DFT-PBEsol gives PdNiSi2 (Pmn21) (+1% axial strain in the [001] direction) a longest Pd–X distance (X = first-shell neighbor) of 2.802 Å and a mean ε_trans of -0.365 %.

DFT-r2SCAN predicts that a free-standing 2D crystal of magnesium aluminium hydride (+1.5% equibiaxial in-plane strain) has a ΔE vs. the undeformed cell of 0.652 meV per atom and a mean normal membrane stress (tension positive) of 0.461 N/m.

DFT-r2SCAN gives barium bismuth oxide (Pm-3m) (remark: doubtful: it includes the strain energy of another functional's geometry) a ΔE relative to C2/m of 25.98 meV per atom.

PET-OMat-S (machine-learned potential) gives IrNiGeSi (P21/m) a G_Hill of 66.97 GPa and a VRH Young's modulus of 177.1 GPa.

DFT-r2SCAN gives Sc3AlO6 (R3) an enthalpy of formation of -3.66 eV per atom.

DFT-PBE gives caesium cadmium fluoride (Pm-3m) (remark: doubtful; without LO-TO splitting) a highest phonon wavenumber at q = 0 (without LO–TO splitting) of 341 cm-1.

DFT-PBE gives WSnS3Te (P3m1) a density of states N(E) averaged over approximately E_F ± 0.2 eV of 0.153 states/eV per atom.

SevenNet-l3i5 (machine-learned potential) predicts that antiperovskite Fe3ZnC has a V/N of 10.7 Å^3/atom.

DFT-PBEsol predicts that SrRuO3 (Imma) (+1.5% biaxial strain in the (001) plane) has a net magnetization of 0.36 μB/atom. Experiment gives SrRuO3 (Pnma) a net moment of 0.324 μB/atom (roughly, extrapolated to 0 K, by SQUID magnetometry, on a single crystal).

DFT-PBEsol gives Li2MgC2O6 (R-3) (remark: doubtful) a m_e* of 1.84 mₑ.

PBE+D3(BJ) predicts that TiSSe (P-3m1) has a total DOS at the Fermi energy of 0.282 states/eV per atom, a G_Hill of 18.97 GPa, a VRH Young's modulus of 49.84 GPa, a C11 of 134.7 GPa, a C12 of 45.20 GPa and a C13 of 19.49 GPa.

MACE-MPA-0 (machine-learned potential) predicts that Pt6ZnIn (P4/mmm) has a G_Hill of 57.43 GPa, a VRH Young's modulus of 156.5 GPa, a C11 of 278.9 GPa, a C12 of 126.6 GPa, a C13 of 166.1 GPa and a C33 of 235.3 GPa.

MACE-MPA-0 (machine-learned potential) predicts that cadmium zirconate (R3c) has a lowest optical phonon frequency at Γ (imaginary shown as negative) of 82.50 cm-1.

DFT-PBEsol predicts that ordered Sn0.75Si0.25C (P-43m) (remark: without LO-TO splitting) has a highest phonon wavenumber at q = 0 (without LO–TO splitting) of 691 cm-1.

r2SCAN+rVV10 predicts that ordered MoS0.5Te1.5 (Imm2) (under biaxial strain of -0.5% in the (010) plane) (remark: doubtful) has a hole eff. mass (directional harmonic avg.) of 1.544 mₑ.

PBE+D3(BJ) gives VPtSSe3 (P3m1) (-3% biaxial strain in the (0001) plane) a theoretical band gap of 0.00 eV.

rSCAN gives ordered Al0.5Ga0.5P (P-4m2) (-2.25% axial strain in the [110] direction) a ΔE vs. the undeformed cell of 3.106 meV per atom and a uniaxial stress (+ tensile, − compressive) of -2.107 GPa.

PBE+D3 predicts that LiBaBi (P-62m) has a m_e* of 0.17 mₑ.

BLYP predicts that silicon(IV) oxide (Fddd) (under biaxial strain of -0.5% in the (001) plane) has a V/N of 14.3 Å^3/atom. When unstrained SiO2 (P3121) is measured, the volume is 12.56 Å³/atom (diffraction).

DFT-PBEsol predicts that ZrSi3O8 (P-4m2) (under an applied pressure of 6 GPa) has a V/N of 19.1 Å^3/atom.

DFT-PBE gives Li4SrSe2Br2 (P4/mmm) (+1.5% uniaxial strain along [110]) (remark: doubtful) a m_e* of 0.45 mₑ.

DFT-r2SCAN gives Ge5Si9 (C2) a hole eff. mass (directional harmonic avg.) of 0.179 mₑ.

EAM (force field) predicts that PdMg2 (Fm-3m) (remark: without LO-TO splitting) has a highest phonon wavenumber at q = 0 (without LO–TO splitting) of 227 cm-1.

revPBE+D3(BJ) predicts that wurtzite GaN (P63mc) has a G_Hill of 103.8 GPa, a VRH Young's modulus of 261.6 GPa, a C11 of 330.6 GPa, a C12 of 122.4 GPa and a C13 of 88.29 GPa. As measured, it has a shear modulus of 121 GPa (wurtzite, single crystal, indentation), a Young's modulus of 290 GPa, a C11 of 390 GPa (single crystal, 300 K), a C12 of 145 GPa (single crystal, 300 K) and a C13 of 106 GPa (single crystal, 300 K).

DFT-PBEsol predicts that LaLuO3 (Pnma) (+0.8% biaxial strain in the (010) plane) has a m_e* of 1.89 mₑ.

DFT-PBEsol predicts that bismuth oxyselenide (I4/mmm) (under an applied pressure of 4.5 GPa) has a hole eff. mass (directional harmonic avg.) of 0.481 mₑ. Measurements on Bi2O2Se (I4/mmm) at ambient pressure find a hole mass of 0.3 m_e (single crystal, transverse, ARPES).

DFT-HSE06 gives K2TaPO6 (Fm-3m) a theoretical smallest direct gap of 4.377 eV.

DFT-PBEsol gives Ni (Im-3m) a theoretical density of 9.320 g/cm^3, an average nearest-neighbor distance of 2.386 Å, a lattice constant a of 2.755 Å and a minimum Ni–neighbor distance d_min of 2.386 Å. In the lab, Ni (bcc, Im-3m) shows a = 2.82 Å (film, for GaAs(001), epitaxial on GaAs(001), grown at 170 K). In the lab, Ni (fcc, Fm-3m) shows a density of 8.9 g/cm³ (298 K).

DFT-PBE gives SnSiO4 (F-43m) a bulk modulus B_0 of 105 GPa.

DFT (LDA) gives sodium iodide (Fm-3m) a V/N of 31.1 Å^3/atom. As measured, it has a volume of 33.90 Å³/atom (diffraction).

MACE-MPA-0 (machine-learned potential) predicts that NbOs2Al (Fm-3m) (remark: without LO-TO splitting) has a highest phonon wavenumber at q = 0 (without LO–TO splitting) of 302 cm-1.

PET-MAD-S 1.6 (machine-learned potential) gives MgCd3Zn2S6 (P3m1) an enthalpy of formation of -1.01 eV per atom.